DFT results

With r2SCAN, we obtain for In₄GaP₃As₂ [Imm2, no. 44] a calculated bandgap energy of 0.64 eV.
With HSE06, we obtain for copper gallium aluminum telluride (Cu₂GaAlTe₄) [I4̄2m, no. 121] (lattice parameters set to Cu₂InAlTe₄ values) a calculated bandgap energy of 0.92 eV. In experiments on Cu2GaAlTe4 (alloy, I-42d), the band gap is 1.65 eV (film, optical absorption).